Calculated properties

* hexagonal Pt₃In₂ intermetallic (P6₃/mmc), uniaxial [0001] strain of -1.5%: GGA-PBEsol lattice parameter along the a axis 5.598 angstrom, cell length c 13.52 angstrom, theoretical density 14.75 g/cm³, average nearest-neighbor distance 2.731 angstrom, shortest In nearest-neighbour distance 2.713 angstrom, maximum distance from In to its first-shell neighbors 2.881 angstrom [expt.: unstrained Pt3In2 (hexagonal Pt3Tl2 type, P63/mmc): a = 5.576, c = 13.692 Å (300 K, x-ray powder diffraction)]
* hexagonal indium aluminum sulfide (InAlS₃) (P6₃/mmc): GGA-PBEsol atomic volume 21 Å^3/atom